magnesium germanium nitride (MgGeN$_2$) (#156), [1$\bar{1}$00]–[0001] shear strain: +4.5% / PBEsol / calculated energy gap: 0.17 eV [measured: MgGeN2 (Pna21): band gap 4.28 eV (film, optical transmittance)]
MoW$_3$S$_8$ (#44), +1.5% (010) biaxial strain / GFN1-xTB (tight binding) / volume per atom: 17.6 Å³/atom
tetragonal strontium titanate (#140) / r2SCAN0 / calculated energy gap: 4.52 eV [measured: band gap 3.25 eV (perovskite, single crystal, 8 K, time-gated photoluminescence)]
MoTiSr$_2$O$_6$ (#87) / rSCAN (remark: doubtful) / maximum atom-resolved spin moment: 1.190 Bohr magnetons
SnHfCd$_2$O$_6$ (#123), keeping the Sr$_2$HfSnO$_6$ lattice / PBE / mean nearest-neighbor separation: 2.220 Å / average distance from the Cd site to its 12 nearest neighbors: 2.918 Å
GeSiCSn (#156) / LDA / mean density of states in a window of roughly ±0.2 eV centred on E$_F$: 0.418 states/eV per atom / mean carrier speed at the Fermi energy: 7.810 10⁵ m/s
ZnHgPb$_6$S$_8$ (#10) / HSE06@PBE / calculated min. direct gap: 1.546 eV
VOS (#31) / vdW-DF (remark: doubtful: it includes the strain energy of another functional's geometry) / formation energy per atom: -1.62 eV per atom
VSeO$_4$ (#14), spin polarisation off / r2SCAN / energy relative to the ferromagnetically initialized configuration: 380.5 meV per V atom
Cu2NiSn (Pm), +3% shear strain between [001] and [010] / rSCAN / mean density of states in a window of roughly ±0.2 eV centred on E$_F$: 0.433 states/eV per atom / total energy per atom referenced to zero strain: 1.881 meV per atom / τ$_{shear}$: 1.485 GPa
TiCo (R-3m) / rSCAN / calculated energy gap: 0.00 eV [measured: TiCo (Pm-3m): band gap 0 eV (a metal, no gap)]
AgBSn (#194) / PBEsol / volume per atom: 17.5 Å³/atom
Sc2Ni2N3Cl3 (P-6m2) / HSEsol / net spin moment: 0.35 μ_B/atom
Cu2CdTiS4 (I-42m, No. 121), -1.5% biaxial strain in the (110) plane / PET-MAD-S 1.6 (machine-learned potential) / volume per atom: 19.7 Å³/atom
gallium(II) sulfide (GaS) (#194), input structure: wurtzite (B4) / r2SCAN+D3(BJ) / mean density of states in a window of roughly ±0.2 eV centred on E$_F$: 0.330 states/eV per atom / mean carrier speed at the Fermi energy: 7.022 10⁵ m/s / energy relative to the P$\bar{6}$m2 phase: 411.1 meV per atom
Al$_5$C$_3$N (#194), ε_[0001] = -1%, uniaxial / PBEsol / volume per atom: 11.1 Å³/atom [measured: unstrained Al5C3N (P63mc): volume 11.22 Å³/atom (diffraction)]